Computed values

rhombohedral B2CS (R3m) by r2SCAN => atomic volume 10.8 Å3/atom
SrNb2O6 (Amm2) by r²SCAN+U => atomic volume 13.8 Å3/atom; vs observed: SrNb2O6 (P21/c): volume 13.18 Å³/atom (diffraction)
orthorhombic BaNi2P4 (Immm) by r2SCAN => atomic volume 17.6 Å3/atom
orthorhombic CsMn3CuAs3 (Pmm2) by r2SCAN => atomic volume 22.8 Å3/atom
monoclinic RhSb2 (P2_1/c), spin-unpolarized by r²SCAN+rVV10 => atomic volume 21.9 Å3/atom; vs observed: RhSb2 (P21/c): volume 21.58 Å³/atom (diffraction)
rhombohedral Hf2NS2 (R-3m) by r²SCAN+rVV10 => atomic volume 17.1 Å3/atom
orthorhombic Li2SrTiO4 (Ama2) by r2SCAN => atomic volume 12.1 Å3/atom
orthorhombic HgBr2 (Cmc2_1) by r²SCAN+rVV10 => atomic volume 31.5 Å3/atom; vs observed: volume 32.73 Å³/atom (diffraction)
monoclinic LiAuIn2Se4 (C2/m) by r²SCAN+rVV10 => atomic volume 25.3 Å3/atom
tetragonal CeRu2P2 (I4/mmm) by r2SCAN => atomic volume 16.1 Å3/atom
K2NbVF6 (I4/m) by PBE => atomic volume 15.5 Å3/atom
cubic YCu3Al4O12 (Ia-3) by r2SCAN => atomic volume 10.7 Å3/atom
tetragonal RbInSe2 (I4/mcm) by HSEsol => atomic volume 29.6 Å3/atom; vs observed: RbInSe2 (C2/c): volume 32.77 Å³/atom (diffraction)
rhombohedral Li3Mg2CuTl (R3m) by r2SCAN => atomic volume 17.7 Å3/atom
hexagonal TiV6Ge6 (P6/mmm) by r2SCAN => atomic volume 14.8 Å3/atom
hexagonal PbF2 (P6_3/mmc) by r²SCAN+rVV10 => atomic volume 14.6 Å3/atom; vs observed: PbF2 (Fm-3m): volume 17.46 Å³/atom (diffraction)